rVV10 gives rock salt AlN ([001] axis strained uniaxially by -0.75%) an average electron effective mass of 0.39 m0. DFT (PBEsol) gives PtPd₅ [No. 189] a V/N of 14.7 A^3/atom. DFT (r2SCAN) predicts that Pt₄CoFe [No. 11] has a ⟨d⟩ from the Pt site to its 12 NNs of 2.730 Å. hybrid DFT (HSE06) predicts that CdZn4O5 [I4/mmm] (-2% biaxial strain in the (001) plane) has a lattice constant a of 3.062 Å, a lattice parameter c of 22.31 Å, a ρ of 7.208 g/cm³, an average nearest-neighbor distance ⟨d_NN⟩ of 2.124 Å, a smallest first-neighbour distance of zinc of 2.108 Å and a d_max from Zn to its first coordination shell of 2.394 Å. PET-OMat-S (machine-learned potential) predicts that URh2Si2 [P4/nmm] (remark: without LO-TO splitting) has a highest Γ-point phonon frequency of 420 cm⁻¹. DFT (r2SCAN) predicts that Ru₂TiSi [No. 225] (uniaxial ε_[110] = +1%, ε_⊥ = 0) has an E_strain of 1.612 meV/atom and a uniaxial stress (+ tensile, − compressive) of 4.427 GPa. hybrid DFT (HSE06) predicts that CdCaSr₄ [No. 123] has a D(E) averaged from about 0.2 eV below to about 0.2 eV above E_F of 0.961 states/eV per atom, a Hill-averaged shear modulus G_H of 7.94 GPa, a Young's modulus E in the Hill approximation of 20.23 GPa, a C11 of 27.08 GPa, a C12 of 7.04 GPa and a C13 of 12.47 GPa. hybrid DFT (HSE06) predicts that MgCa₅Te₅S [No. 8] has a theoretical minimum direct band gap of 2.881 eV. SOGGA gives BaSrPt [P4/nmm] a frequency of the lowest Γ-point optical mode (negative values denote imaginary frequencies) of 16.06 cm⁻¹. hybrid DFT (HSE06) gives a 2D slab of CrTe₂ a highest spin moment of any atom of 3.158 Bohr magnetons. TASK gives ordered Hg₀.₂₅Zn₀.₇₅S [No. 156] (+2% equibiaxial strain in (0001)) a theoretical energy band gap of 2.10 eV. MACE-MPA-0 (machine-learned potential) predicts that GaAl3P3Sb [R3m] has a frequency of the lowest Γ-point optical mode (negative values denote imaginary frequencies) of 90.38 cm⁻¹. vdW-DF2 gives TaTi₃CN [No. 38] (remark: doubtful: it includes the strain energy of another functional's geometry) a formation energy of -0.85 eV atom⁻¹. N12-SX gives Cd4Hf3SnO12 [P-1] (+3% uniaxial strain along [001]) a theoretical minimum direct band gap of 3.793 eV and a median of the energy distribution of optical transitions of 9.732 eV. hybrid DFT (HSE06) gives Cu₃Lu₃SeS₅ [No. 157] a theoretical energy band gap of 2.49 eV. As measured, In2Ba2O5 (Ima2) has an optical gap of 2.94 eV (at an unstated temperature, by diffuse reflectance spectroscopy, on a polycrystal). DFT (PBEsol) predicts that brownmillerite In₂Ba₂O₅ (uniaxial ε_[010] = +2%, ε_⊥ = 0) has a theoretical minimum direct band gap of 0.932 eV. DFT (r2SCAN) predicts that Y3TaO7 [Cmcm] (-3% biaxial strain in the (010) plane, other dimensions held) has an average nearest-neighbor distance ⟨d_NN⟩ of 2.064 Å, a smallest first-neighbour distance of tantalum of 1.956 Å and a d_max from Ta to its first coordination shell of 1.959 Å. DFT (r2SCAN) predicts that Mo4GaTe4Se4 [F-43m] has a D(E) averaged from about 0.4 eV below to about 0.4 eV above E_F of 0.513 states/eV per atom, a spin polarisation of the electronic states near the Fermi level of -24.02 % and a highest spin moment of any atom of 0.215 Bohr magnetons. In the lab, SnMn2 (P63/mmc) shows a saturation moment per atom of 0.9 μB. vdW-DF-C09 gives Ni2In-type SnMn₂ (magnetic ordering: ferromagnetic) a net magnetic moment μ of 1.91 Bohr magnetons per atom. r2SCAN+D3(BJ) predicts that W₂TaS₂Se₄ [No. 156] (at a pressure of 2 GPa) has a V/N of 19.8 A^3/atom. DFT (r2SCAN) predicts that MoV₂O₈ [No. 12] (at a pressure of 8 GPa) has a d_max from Mo to its first coordination shell of 1.893 Å and a relative change in volume ΔV/V_0 of -4.179 %. RPA@r2SCAN gives HfRhPtZn [I-4m2] a formation energy of -0.92 eV atom⁻¹. hybrid DFT (HSE06) gives TiCsSe₂ [No. 15] (-3% equibiaxial strain in (100)) a d_max from Cs to its first coordination shell of 3.951 Å and a strain perpendicular to the (100) plane of 2.688 %. rev-vdW-DF2 gives BiCl3 [Pmmn] an energy at which optical absorption first reaches 10 per micrometre of 3.512 eV, a spectral reflectance at 589 nm of 18.61 %, a refractive index at a wavelength of 589 nm of 2.517, an extinction coefficient at 589 nm of 0.000, a refractive index at a wavelength of 193 nm of 1.017 and an extinction coefficient at 193 nm of 1.510. DFT (r2SCAN) predicts that ordered Mg₀.₄Cd₀.₆Se₀.₆Te₀.₄ [No. 160] (-1.5% equibiaxial strain in (101̄0)) has a m_h* (harmonic average over directions) of 0.349 m0, an E_strain of 3.084 meV/atom and an average in-plane normal stress (+ tensile, − compressive) of -1.010 GPa. DFT (LDA) predicts that SnHf₂O [No. 9] has a formation energy of -1.61 eV atom⁻¹. DFT (PBEsol) gives TlSbF₆ [No. 148] a frequency of the lowest Γ-point optical mode (negative values denote imaginary frequencies) of 34.92 cm⁻¹. DFT (LDA) predicts that CaCo2Sn2 [I4/mmm] (remark: doubtful: it includes the strain energy of another functional's geometry) has a formation energy of -0.25 eV atom⁻¹. In the lab, unstrained SiC (6H, P63mc) shows an electron mass of 0.69 m_e. DFT (PBEsol) gives 6H-SiC [P63mc] (+1.5% shear strain between [1-100] and [11-20]) an average electron effective mass of 0.47 m0. LAK gives SnCd₄S₂Se₃ [No. 166] a D(E) averaged from about 0.2 eV below to about 0.2 eV above E_F of 0.091 states/eV per atom. SOGGA predicts that NbMnSr₂O₆ [No. 225] (Fm-3m starting geometry) has a net magnetic moment μ of 0.20 Bohr magnetons per atom. PET-OMAD-S (machine-learned potential) gives Be₂CdS₂Se [No. 160] a frequency of the lowest Γ-point optical mode (negative values denote imaginary frequencies) of 53.83 cm⁻¹.